DFT results

Within HSE06@PBE, ZnCdTe₂ [Pmn2₁, no. 31] is found to have a computed direct band gap of 1.458 eV.
Within DFT-PBE, In₃Y₂BN₆ [Cm, no. 8] (constrained to the Sc₂In₃BN₆ lattice) is found to have a computed direct band gap of 0.911 eV.
Within vdW-DF-cx, a sheet of Sn3Se5Te is found to have a computed direct band gap of 0.163 eV.
CuLiO₂ [C2/m, no. 12] was studied in DFT-PBEsol (remark: doubtful), where its computed direct band gap equals 0.806 eV.
ZrSi₂O₆ [C222, no. 21] (3 GPa) was studied in HSE06@PBE, where its computed direct band gap equals 7.072 eV.
Within GW (G₀W₀@PBE), calcium titanium trioxide [Amm2, no. 38] is found to have a computed direct band gap of 4.532 eV. In experiments on CaTiO3 (orthorhombic perovskite, Pnma), the smallest direct gap is 3.5 eV (Gamma-Gamma, approximate).
Within DFT-r2SCAN, Al2B3As5 [R3m] is found to have a computed direct band gap of 0.841 eV.
GaAlO3 [R-3] (+2.4% uniaxial strain along [0001]) was studied in HSE06@PBE, where its computed direct band gap equals 5.378 eV. Experimentally, GaAlO3 (alloy, R-3c) has a band gap of 6.45 eV (film, XPS energy-loss onset).
germanium disulphide [I-42d, no. 122] (uniaxial strain ε = +2% along [110]) was studied in GLLB-SC, where its computed direct band gap equals 4.233 eV.
Within B3LYP+D4, ZnMgO₂ [P3m1, no. 156] is found to have a computed direct band gap of 4.029 eV. In experiments on ZnMgO2 (alloy, P63mc), the band gap is 4.5 eV (film).
MgCd₃S₂Se₂ [Cmm2, no. 35] was studied in HSE06@PBE, where its computed direct band gap equals 2.132 eV.
A sheet of HfTiS2Se2 was studied in DFT-r2SCAN, where its computed direct band gap equals 0.394 eV.
hafnium zirconate [P4/mmm, no. 123] was studied in GW (G₀W₀@PBE), where its computed direct band gap equals 4.794 eV.
fluorite-type magnesium difluoride (16 GPa) was studied in GW (G₀W₀@LDA), where its computed direct band gap equals 12.61 eV. Experiment gives MgF2 (P42/mnm) at ambient pressure a band gap of 12.2 eV.
Within DFT-PBEsol, Sc2InGaO6 [R3] (+1.5% biaxial strain in the (0001) plane) is found to have a computed direct band gap of 3.144 eV.
CdGa2S4 [Fd-3m] (+2.4% uniaxial strain along [001]) was studied in HSE06@PBE, where its computed direct band gap equals 2.482 eV. When unstrained CdGa2S4 (thiogallate, I-4) is measured, the smallest direct gap is 3.25 eV (300 K, forbidden transition, optical).
Within HSE06@PBE, SnZrSr₂O₆ [I4/m, no. 87] is found to have a computed direct band gap of 6.044 eV.
Within HSE06@PBE, α-tellurium(IV) oxide (uniaxial strain ε = -1.2% along [110]) is found to have a computed direct band gap of 4.184 eV. As measured, unstrained TeO2 (alpha-TeO2 (paratellurite), P41212) has a smallest direct gap of 3.79 eV (powder, diffuse reflectance spectroscopy).
Within DFT (LDA), GeSi₅N₈ [Pm, no. 6] is found to have a computed direct band gap of 4.013 eV.
coccinite (mercury diiodide) (+2.4% biaxial strain parallel to (001)) was studied in PBEsol0, where its computed direct band gap equals 2.459 eV. As measured, unstrained HgI2 (tetragonal, P42/nmc) has a band gap of 2.13 eV (300 K, direct).
AlGaIn₂Sb₄ [P-4m2, no. 115] was studied in DFT (LDA) (remark: doubtful: the gap is so narrow that the bands may be crossed or inverted), where its computed direct band gap equals 0.114 eV.
Within HSEsol, an atomically thin sheet of stannic selenide is found to have a computed direct band gap of 1.736 eV.
AlScZnO₄ [R3m, no. 160] (4 GPa) was studied in DFT (LDA), where its computed direct band gap equals 3.290 eV.
Sn3Ge2SiN8 [Pm] (-0.75% uniaxial strain along [100]) was studied in HSE06@PBE, where its computed direct band gap equals 2.039 eV.
alpha-cuprous tetrachloroaluminate was studied in DFT-PBEsol, where its computed direct band gap equals 2.754 eV. As measured, it has an optical gap of 4.39 eV (powder, diffuse reflectance).
Within HSE06@PBE, WMo3Se2Te6 [Pm] (+0.5% biaxial strain in the (001) plane) is found to have a computed direct band gap of 1.315 eV.
diniobium pentoxide [Pmm2, no. 25] was studied in HSE06@PBE, where its computed direct band gap equals 3.964 eV. Measurements on Nb2O5 (orthorhombic, Pbam) find a band gap of 3.5 eV.
MgPb₂S₂Se [P-3m1, no. 164] was studied in PBE0, where its computed direct band gap equals 1.910 eV.
Within GW (G₀W₀@PBE), Ga₂ScN₃ [P3m1, no. 156] is found to have a computed direct band gap of 3.101 eV.
Within PBE+D3(BJ), Mo₂W₂S₃Se₅ [P3m1, no. 156] is found to have a computed direct band gap of 1.076 eV.
Within PBE0@PBE, WSnO₅ [Pm, no. 6] (+0.5% biaxial strain parallel to (001)) is found to have a computed direct band gap of 3.329 eV.
cubic lanthanum aluminium oxide [Pm-3m, no. 221] (+1.5% biaxial strain parallel to (001)) was studied in HSE06@PBE, where its computed direct band gap equals 5.119 eV. When unstrained LaAlO3 (perovskite, R-3c) is measured, the band gap is 5.6 eV.